Simulation summary

crystal	symmetry	case	functional	remark	result	measured
AlGa$_3$NP$_3$	#25	-	HSE06	-	volume 17.8 Å³ per atom	-
Sn3S4Se2	P3m1	-	rVV10	-	theoretical smallest direct gap 0.767 eV	-
Li2AgSbS4	I-42m	-	MACE-MPA-0 (machine-learned potential)	-	elastic constant C44 19.26 GPa; Poisson's ratio (Hill average) 0.318; longitudinal speed of sound in a polycrystal 3.847 km/s; transverse speed of sound in a polycrystal 1.987 km/s; elastic Debye temperature 233.1 K	-
SrNi2Sb2	P-3m1	-	PET-OMat-S (machine-learned potential)	-	volume 23.8 Å³ per atom	-
Cd2HgSe3	Cc	+1.5% biaxial strain in the (001) plane	HSEsol	-	theoretical smallest direct gap 0.764 eV; energy relative to the unstrained cell 3.702 meV/atom; mean in-plane stress, positive in tension 1.395 GPa	-
Al$_3$Zr$_2$	#83	-	LDA	-	density of states within about 0.2 eV of the Fermi level 0.528 states/eV per atom	-
Zn$_4$Be$_4$S$_5$Se$_3$	#156	-	SCAN+rVV10	-	mean electron effective mass 0.30 electron masses	-
Au8SnSi	P-42m	-	HSE06	-	volume 19.6 Å³ per atom	-
ZnRh$_3$W$_2$	#123	-	LDA	-	density of states within about 0.2 eV of the Fermi level 0.503 states/eV per atom	-
cubic rubidium hexafluorogermanate	-	-	PBEsol	-	mean electron effective mass 0.66 electron masses	-
Mg$_5$SeTe$_4$	#119	biaxial ε$_∥$ = -1%, (001) plane	HSE06	-	theoretical smallest direct gap 3.063 eV	-
TaLiNa$_2$S$_4$	#111	-2% uniaxial strain parallel to [100]	HSE06	without LO-TO splitting	highest zone-center phonon frequency 444 cm⁻¹	-
Zn$_2$CdS$_3$	#156	biaxial ε$_∥$ = +2.4%, (11$\bar{2}$0) plane	PBEsol	-	volume 21.6 Å³ per atom	-
lithium metal	#229	+2.4% uniaxial strain parallel to [001]	r2SCAN	-	density 0.548 g/cm³; mean distance to the nearest neighbour 3.012 Å; shortest distance from Li to its first shell of neighbours 3.012 Å; longest distance from Li to its first shell of neighbours 3.012 Å; mean transverse strain -1.201 %	unstrained Li (Im-3m): density 0.534 g/cm³ (specific gravity)
Cu$_3$Au	#47	-	EAM (force field)	-	bulk modulus 119 GPa	Cu3Au (Pm-3m): bulk modulus 152 GPa
NaSbSe3	C2/m	-	HSE06	-	density 4.106 g/cm³; mean distance to the nearest neighbour 2.571 Å; lattice constant a 12.54 Å; lattice constant b 8.054 Å; lattice constant c 7.235 Å; β of the conventional cell 122.3 °	-
Cs3Ag2AuCl6	C2/m	-	HSE06	-	volume 50.2 Å³ per atom	-
MgGa2SiO6	I4/m	-	RPA@r2SCAN	-	formation energy -2.07 eV per atom	-
PbTlYI$_6$	#149	-	HSE06	-	volume 47.8 Å³ per atom	-
SnBi$_{12}$O$_{20}$	#197	-	MACE-MPA-0 (machine-learned potential)	-	formation energy -1.41 eV per atom	-
NiHfSi$_4$	#12	-	HSEsol+SOC	-	volume 15.0 Å³ per atom	-
chalcopyrite silver indium selenide	-	-	OFR2	-	formation energy -0.46 eV per atom	formation enthalpy -241.8 kJ/mol, or -0.6265 eV/atom
NiAs-type scandium monotelluride	-	-	r2SCAN	-	lattice constant a 4.138 Å; lattice constant c 6.919 Å; density 5.585 g/cm³; mean distance to the nearest neighbour 2.950 Å; shortest distance from Te to its first shell of neighbours 2.950 Å; longest distance from Te to its first shell of neighbours 2.950 Å	a = 4.122, c = 6.735 Å (NiAs type), density 5.65 g/cm³ (hexagonal, 298 K)
WRh7	Fm-3m	-	SCAN	-	density of states within about 0.2 eV of the Fermi level 0.818 states/eV per atom	-